HSE06 gives orthorhombic Mg4SSe2Te (Pmm2) (remark: without LO-TO splitting) a top optical phonon of 346 cm⁻¹.
GAM predicts that tetragonal NaIn3P2Te2 (P-4m2) (remark: without LO-TO splitting) has a top optical phonon of 289 cm⁻¹.
LDA predicts that cubic Ni2In (Fd-3m) has a theoretical band gap of 0.00 eV.
PBEsol gives rhombohedral Li2InBiCl6 (R-3) a transverse speed of sound in a polycrystal of 1.587 km/s and an elastic Debye temperature of 173.8 K.
r2SCAN gives monoclinic SrP3 (C2/m) a lowest optical phonon at the zone centre (negative if imaginary) of 77.75 cm⁻¹.
MACE-MPA-0 (machine-learned potential) gives monoclinic Ti3NbAl4 (Pm) a lowest optical phonon at the zone centre (negative if imaginary) of 131.6 cm⁻¹.
HISS predicts that L12 TaIr3 (Pm-3m) (at 2 GPa) has a density of states within about 0.2 eV of the Fermi level of 0.188 states/eV per atom and a mean Fermi velocity of 8.847 10⁵ m/s.
PET-MAD-S 1.6 (machine-learned potential) predicts that tetragonal Zr2InAl (P4/mmm) (+1% biaxial strain in the (100) plane) has a volume of 20.8 Å³ per atom.
PBEsol predicts that orthorhombic TaIr2 (Cmcm) has a lowest optical phonon at the zone centre (negative if imaginary) of 112.0 cm⁻¹, an electron-phonon coupling constant λ of 0.512 and an electrons' mean free path at 300 K of 3.988 nm.
PET-MAD-S 1.6 (machine-learned potential) gives ScMo5 (P4/mmm) an energy of formation of 0.04 eV per atom.
r²SCAN+D3(BJ) predicts that InBr2Cl (P1) (remark: without LO-TO splitting) has a top optical phonon of 258 cm⁻¹.
r2SCAN gives orthorhombic PdCuZn2 (Pmmn) a density of states within about 0.4 eV of the Fermi level of 0.297 states/eV per atom.
MACE-MPA-0 (machine-learned potential) predicts that orthorhombic perovskite YInO3 has an energy of formation of -2.67 eV per atom.
PBEsol predicts that HfS2 (I4/m) has a volume of 25.6 Å³ per atom.
HSE03 gives monoclinic Ga3In2P4Sb (Cm) (on the lattice of Ga3In2As4Sb) a theoretical band gap of 0.56 eV.
HSE06 gives hexagonal SrAu5 (P6/mmm) (on the lattice of SrPt5) a theoretical band gap of 0.00 eV.
AM05 gives TiPtAuAg (I-4m2) a volume of 15.6 Å³ per atom.
PBEsol predicts that Al2GeO5 (Cmcm) has a lowest optical phonon at the zone centre (negative if imaginary) of 154.8 cm⁻¹, a mean electronic relative permittivity of 3.437 and a long-wavelength refractive index (mean over directions) of 1.854.
rVV10 gives cubic BaSnO3 a theoretical band gap of 0.34 eV. As measured, it has a band gap of 3.1 eV (perovskite).
PBEsol predicts that tetragonal LuCoSi (P4/nmm) has an elastic constant C33 of 142.2 GPa, an elastic constant C44 of 72.76 GPa, a Poisson's ratio (Hill average) of 0.263, a longitudinal speed of sound in a polycrystal of 4.757 km/s, a transverse speed of sound in a polycrystal of 2.699 km/s and an elastic Debye temperature of 355.7 K.
r2SCAN predicts that orthorhombic VHf2MoC4 (Pmmm) has a density of 10.37 g/cm³, a mean distance to the nearest neighbour of 2.209 Å, a lattice constant a of 3.155 Å, a lattice constant b of 4.432 Å, a lattice constant c of 6.323 Å and a mean distance from the Mo site to its 6 nearest neighbours of 2.251 Å.
mBEEF gives RbCsAuBi (Ama2) a volume of 44.2 Å³ per atom.
r²SCAN+D3(BJ) gives trigonal Zr2Pt2Se7Te (P3m1) an energy of formation of -0.99 eV per atom.
r²SCAN+D3(BJ) predicts that SiC (Cmmm) (-0.8% biaxial strain in the (001) plane) (remark: without LO-TO splitting) has a top optical phonon of 1456 cm⁻¹. In experiments on unstrained SiC (3-layer polytype, F-43m), the highest zone-centre phonon is 795 cm⁻¹ (Raman).